DFT results

## CaCuSe2 (space group P4/mmm)
LDA results
remark: doubtful
density of electronic states g(E) within roughly 0.2 eV on either side of the Fermi level: 0.371 states/eV per atom

## B3 BeTe
PBEsol results
modulus of rigidity (Hill average): 41.23 GPa
VRH-averaged elastic modulus E: 100.9 GPa
elastic modulus C11: 101.2 GPa
elastic modulus C12: 40.55 GPa
elastic modulus C44: 50.65 GPa
observed: BeTe (F-43m): C11 = 89 GPa (film, Raman frequencies of folded acoustic phonons)

## Al2NP (space group R-3m)
r2SCAN results
formation enthalpy: -0.51 eV/atom

## LiZnP (space group F-43m)
r2SCAN results
volume per atom: 15.5 Å³/atom
observed: volume = 16.08 Å³/atom (diffraction)

## RuPtAgTa (space group F-43m)
PET-OMAD-S (machine-learned potential) results
lowest Γ-point phonon frequency excluding acoustic modes (imaginary reported as negative): 125.0 cm⁻¹

## Sc2GaN3 (space group I4/mmm)
PBEsol results
calculated bandgap energy: 0.35 eV

## WHfC2 (space group P-6m2)
r2SCAN results
mass density: 12.19 g/cm3
mean nearest-neighbour distance: 2.143 Å
cell length a: 3.712 Å
unit-cell parameter c: 4.410 Å
mean bond length between the Hf site and its 4 nearest neighbours: 2.159 Å

## HfZrW2N4 (space group I-4m2)
PBEsol results
remark: without LO-TO splitting
maximum zone-center phonon frequency (no LO-TO splitting): 592 cm⁻¹

## RuCuNb2 (space group P4/mmm)
PET-OMAD-S (machine-learned potential) results
compression modulus: 183 GPa

## ZrNbMoC2 (space group R3m)
PET-OMat-S (machine-learned potential) results
compression modulus: 207 GPa

## HfZr2NbN4 (space group P-6m2)
LDA results
density of electronic states g(E) within roughly 0.2 eV on either side of the Fermi level: 0.354 states/eV per atom

## Hf2ZrNbN4 (space group I-4m2)
PBEsol results
remark: without LO-TO splitting
maximum zone-center phonon frequency (no LO-TO splitting): 552 cm⁻¹

## GaAs, 4 GPa
PBEsol results
cell length a: 5.565 Å
mass density: 5.573 g/cm3
mean nearest-neighbour distance: 2.410 Å
minimum first-shell distance around As: 2.410 Å
distance from As to its farthest first-shell neighbor: 2.410 Å
volume change: -4.970 %
observed: GaAs (F-43m): a = 5.65 Å (unstrained); GaAs (cubic, F-43m) at ambient pressure: density = 5.31 g/cm³ (298 K)

## CdTe
SCAN results
me*: 0.08 m_e
observed: electron mass = 0.1 m_e (298 K)

## NaSbF6 (space group Fm-3m), 1.5 GPa
PBEsol results
me*: 0.89 m_e

## MgCdZnTe3 (space group P3m1)
PBEsol results
compression modulus: 42 GPa

## hcp Ti
PBEsol results
compression modulus: 119 GPa
observed: bulk modulus = 107 GPa (hcp, polycrystal)

## Ru3Ag (space group P4/mmm)
PBEsol results
remark: without LO-TO splitting
maximum zone-center phonon frequency (no LO-TO splitting): 208 cm⁻¹

## WGeC2 (space group R3m)
PBEsol results
remark: without LO-TO splitting
maximum zone-center phonon frequency (no LO-TO splitting): 662 cm⁻¹

## ScAlN2 (space group P3m1), biaxial ε∥ = +1.2%, (0001) plane
LDA results
calculated Eg (direct): 3.268 eV

## Mg4Ag3PdSb4 (space group P-43m)
PBEsol results
volume per atom: 22.0 Å³/atom

## inverse perovskite LiBaF3, +1% [001] uniaxial strain
PBEsol results
volume per atom: 12.4 Å³/atom

## Cu3AlRh2O6 (space group C2/m)
PBEsol results
compression modulus: 184 GPa

## nickeline (NiAs) (space group P6_3/mmc), biaxial ε∥ = +1%, (0001) plane
LDA results
density of electronic states g(E) within roughly 0.2 eV on either side of the Fermi level: 0.578 states/eV per atom
strain-induced change in total energy: 2.091 meV atom⁻¹
average in-plane normal stress (+ tensile, − compressive): 2.473 GPa

## W5Mo3 (space group R32)
EAM (force field) results
elastic modulus C44: 147.5 GPa
ν_VRH: 0.302
polycrystalline longitudinal elastic wave velocity vl: 5.457 km s⁻¹
isotropic aggregate VS: 2.905 km s⁻¹
Debye characteristic temperature from elastic data: 378.7 K

## PdCuSn2 (space group P-3m1)
MACE-MPA-0 (machine-learned potential) results
modulus of rigidity (Hill average): 22.15 GPa
VRH-averaged elastic modulus E: 60.93 GPa
elastic modulus C11: 100.7 GPa
elastic modulus C12: 79.86 GPa
elastic modulus C13: 57.49 GPa
elastic modulus C33: 142.9 GPa

## w-BN (space group P63mc), -2.4% biaxial strain in the (10-10) plane
HSE06@PBE results
calculated bandgap energy: 6.45 eV
observed: unstrained BN (adamantine): band gap = 6.5 eV (300 K)

## ZnSiN2 (space group P3m1)
LDA results
me*: 0.25 m_e

## RuCu2Al3 (space group P4/mmm)
PBEsol results
calculated bandgap energy: 0.00 eV

## LaScO3 (space group P-6m2), 3 GPa
PBEsol results
volume change: -2.465 %

## rhombohedral perovskite LaAlO3, 2 GPa
LDA (VWN) results
calculated Eg (direct): 3.955 eV
observed: LaAlO3 (perovskite, R-3c) at ambient pressure: band gap = 5.6 eV

## β-cristobalite SiO2 (space group I-42d), biaxial ε∥ = -1.5%, (001) plane
PET-OMAD-S (machine-learned potential) results
strain-induced change in total energy: 0.844 meV atom⁻¹
average in-plane normal stress (+ tensile, − compressive): -0.591 GPa